DFT results

Formula & Space group & measured & Theory & Remark & Result \\
\hline
RePt3 & P63/mmc & - & r2SCAN meta-GGA & doubtful & density of states within about 0.2 eV of the Fermi level 0.865 states/eV per atom \\
baddeleyite-type titanium dioxide & P2_1/c, no. 14 & TiO2 (anatase, I41/amd): smallest direct gap 3.98 eV (experiment quoted from earlier work) & rev-vdW-DF2 & - & calculated smallest direct gap 2.453 eV \\